DFT results

1. Zn6S5Te (P3m1, No. 156): r2SCAN unit-cell edge length a 3.893 Å, unit-cell parameter c 19.18 Å, crystallographic density D_x 4.485 g/cm^3, mean nearest-neighbor separation 2.356 Å
2. ZnBaTe2O7 (Ama2, No. 40), -3% biaxial strain parallel to (001): HSE06 unit-cell edge length a 5.384 Å, b-axis lattice constant 15.06 Å, unit-cell parameter c 7.400 Å, crystallographic density D_x 6.310 g/cm^3, mean nearest-neighbor separation 1.972 Å, minimum distance from Ba to its nearest neighbors 2.759 Å; vs experimental value: ZnBaTe2O7 (Ama2): a = 5.55, b = 15.316, c = 7.31 Å (296 K, diffraction, on the paper's own axes)